First-principles data

[PBEsol] NbNi (space group Pm-3m) (remark: doubtful: the cell is unstable against strain in DFT): elastic stiffness constant C11 = 156.6 GPa, elastic stiffness constant C12 = 238.9 GPa, elastic stiffness constant C44 = 31.41 GPa
[LDA (VWN)] L21 InPd2Mn, (001)-plane biaxial strain: +3%, cell clamped out of plane: electronic density of states near the Fermi level (within about 0.2 eV) = 0.516 states/eV per atom, mean Fermi velocity ⟨v_F⟩ = 6.592 10⁵ m/s, spin polarisation in the vicinity of the Fermi level = -24.13 %, maximum local spin moment = 3.925 μB; vs experiment: unstrained InPd2Mn (Fm-3m): ordered moment = 4.3 μB (powder, for Mn, neutron diffraction)
[rev-vdW-DF2] GaCrSe3 (space group P21/m), FM: formation enthalpy = -0.47 eV/atom
[MS1] Cu3TeF8 (space group C222) (remark: doubtful: it includes the strain energy of another functional's geometry): formation enthalpy = -1.40 eV/atom
[rMS-RPBEl] Ga4AlNAs4 (space group R3m): electronic density of states near the Fermi level (within about 0.2 eV) = 0.030 states/eV per atom
[HSE06] AuLa (space group Pm-3m): calculated band-gap energy = 0.00 eV
[PBEsol] Sn3TiS6Se2 (space group C2) (remark: doubtful: the gap is so narrow that the bands may be crossed or inverted): calculated band-gap energy = 0.05 eV
[PBEsol] LaRuAl (space group C2/m): K_0 = 78 GPa